DFT results

AlCo2Mo (Fm-3m) was studied in PET-OMat-S (machine-learned potential), where its V/N equals 12.7 Å³/atom.
In experiments on BP (F-43m), the volume is 11.68 Å³/atom (diffraction). zinc-blende BP (F-43m) was studied in PBEsol, where its V/N equals 11.6 Å³/atom.
Within PBE, AlAsFe6N2 (I-42m) is found to have a V/N of 10.5 Å³/atom.
AlCo2Ti (P4/mmm) (ε_biax = +2% in the (110) plane) was studied in MACE-MPA-0 (machine-learned potential), where its V/N equals 12.6 Å³/atom.